Simulation summary

Calculations on orthorhombic PbV2O6 [Pnma] (sheared by +3.6% between the [001] and [010] axes) with r2SCAN meta-GGA yield a theoretical smallest direct gap of 2.310 eV. Measurements on unstrained PbV2O6 (Pnma) find a band gap of 2.6 eV. Calculations on cubic perovskite PbSnO3 [Pm-3m] with HSE06 hybrid DFT yield a theoretical smallest direct gap of 3.805 eV. In experiments on PbSnO3 (Fd-3m), the band gap is 2.8 eV (powder, UV-vis diffuse reflectance). Calculations on In2Si2O7 [Fd-3m] (on the lattice of In2Ge2O7) with HSE06@PBE yield a theoretical smallest direct gap of 3.353 eV. With PBE+D3(BJ), we obtain for hexagonal WMoS2Se2 [P-6m2] (pressure: 2 GPa) a theoretical smallest direct gap of 0.784 eV. As measured, WMoS2Se2 (alloy, P63/mmc) has an optical gap of 1.74 eV (nanostructure, UV-Vis absorbance). With DFT (PBEsol), we obtain for monoclinic CsLiH2O2 [Pm] a theoretical smallest direct gap of 3.008 eV. With PBE+D3(BJ), we obtain for bayerite H3AlO3 [P2_1/c] (under biaxial strain of -2% in the (100) plane) a theoretical smallest direct gap of 5.784 eV. Calculations on monoclinic GaInB2N4 [P2/m] with AM05 yield a theoretical smallest direct gap of 2.275 eV. Calculations on trigonal SnNCl [P3m1] (uniaxial strain ∥ [1-100]: -3%) with GLLB-SC yield a theoretical smallest direct gap of 2.315 eV. Calculations on HfGeSi2O8 [Pm] (+3% biaxial strain in the (010) plane) with PBE0@PBE yield a theoretical smallest direct gap of 4.402 eV. With DFT (PBEsol), we obtain for a nanosheet of Bi2Te3 a theoretical smallest direct gap of 1.173 eV. With HSE06@PBE, we obtain for cubic Rb2PtH6 [Fm-3m] (at the lattice parameters of Cs2PtH6) a theoretical smallest direct gap of 5.105 eV. With GW (G0W0 from PBE), we obtain for B20 RuGe [P213] (+2% biaxial strain in the (111) plane, other dimensions held) (remark: doubtful: the step to a band edge, which was taken from another method's bands, may not hold here) a theoretical smallest direct gap of 0.293 eV. In experiments on unstrained RuGe (B20 cubic, P213), the band gap is 0.15 eV (ceramic, electrical resistivity). With r2SCAN meta-GGA, we obtain for cubic Be4Te3Se [P-43m] a theoretical smallest direct gap of 2.365 eV. With DFT-LDA, we obtain for tetragonal La2GaScO6 [P4/mmm] a theoretical smallest direct gap of 2.845 eV. Calculations on WMoS4 [P-3m1] with HSEsol yield a theoretical smallest direct gap of 2.006 eV. Measurements on Mo0.5W0.5S2 (alloy, 2H, P63/mmc) find a smallest direct gap of 1.94 eV (80 K, reflectance spectroscopy). With rSCAN, we obtain for a nanosheet of SnGeSeTe a theoretical smallest direct gap of 0.864 eV. Calculations on TiSn3O8 [C222] with DFT (PBEsol) yield a theoretical smallest direct gap of 2.115 eV. With DFT (PBEsol), we obtain for InAlSb2 [Cm] (+1.5% biaxial strain in the (010) plane, other dimensions held) a theoretical smallest direct gap of 0.223 eV. With DFT (PBE), we obtain for Ge2SbAsTe5 [P3m1] (-1% biaxial strain in the (0001) plane) (remark: doubtful: the gap is so narrow that the bands may be crossed or inverted) a theoretical smallest direct gap of 0.257 eV. With HSE06@PBE, we obtain for orthorhombic SrH2 a theoretical smallest direct gap of 4.971 eV. With GW (G0W0 from PBE), we obtain for cubic BAs [F-43m] a theoretical smallest direct gap of 4.136 eV. Measurements on it find a smallest direct gap of 4.12 eV (298 K, ellipsometry). With GW (G0W0 from PBEsol), we obtain for CuAu-ordered InGaP2 [P-4m2] (+3% biaxial strain in the (001) plane) a theoretical smallest direct gap of 1.094 eV. In experiments on unstrained Ga0.5In0.5P (alloy, F-43m), the band gap is 1.85 eV (direct). With HSE06 hybrid DFT, we obtain for orthorhombic BaSrTi2O6 [Amm2] a theoretical smallest direct gap of 3.737 eV. Experiment gives BaSrTi2O6 (alloy, Pm-3m) a smallest direct gap of 3.96 eV (film, optical transmittance). Calculations on orthorhombic Hf2ZrTiO8 [Pmm2] with DFT (PBE) yield a theoretical smallest direct gap of 2.347 eV.